formula & space group & system & theory & theoretical band gap [eV] & measured \\
\hline
delafossite copper gallium oxide & R$\bar{3}$m, #166 & +1% biaxial strain in the (10-10) plane & r2SCAN50 & 5.72 & unstrained CuGaO2 (R-3m): band gap 2.55 eV (powder, optical absorption) \\